Simulation summary

## GeSb2Te4 (GST124) (R3m), +2.25% shear strain between [1-100] and [0001]
rVV10 results
total energy per atom referenced to zero strain: 0.623 meV/atom
shear stress τ: 0.286 GPa

## LiCu2BiS4 (I-42m), +1.5% biaxial strain in the (001) plane
DFT-PBEsol results
DOS within ~0.2 eV of EF: 0.454 states/eV per atom
total energy per atom referenced to zero strain: 1.310 meV/atom
mean in-plane normal stress in the tension-positive convention: 0.699 GPa

## AgCd2InS4 (I-42m), at 1.5 GPa
GW (G₀W₀@HSE06) results
theoretical min. direct gap: 2.030 eV

## CsKMg2As2 (P4mm)
PET-OMat-S+D3(BJ) (machine-learned potential) results
elastic stiffness constant C44: 9.04 GPa
VRH Poisson's ratio: 0.243
vL (polycrystal): 3.506 km/s
polycrystalline shear wave velocity: 2.043 km/s
elastic Debye temperature θD: 221.2 K

## HfZrSn2Se4Te4 (C2/m)
DFT (LDA) results
DOS within ~0.4 eV of EF: 0.218 states/eV per atom

## InAl3O6 (Cm)
r2SCAN+rVV10 results
hole eff. mass (directional harmonic avg.): 2.877 m0

## GaAl2N3 (P4/nmm), -1.2% biaxial strain in the (110) plane
DFT-r2SCAN results
remark: without LO-TO splitting
highest-frequency Γ mode without LO–TO splitting: 854 1/cm

## alpha-quartz silica (P3_221)
DFT-r2SCAN results
theoretical min. direct gap: 6.884 eV
observed: SiO2 (P42/mnm): optical gap = 8.75 eV (single crystal, 290 K, optical absorption threshold)